{"formula": "tetragonal ZrOS", "sg": "P4/nmm", "xc": "MACE-MPA-0 (machine-learned potential)", "mean atomic volume [Å^3/atom]": 13.9, "observed": "ZrOS (P213): volume 15.40 Å³/atom (diffraction)"}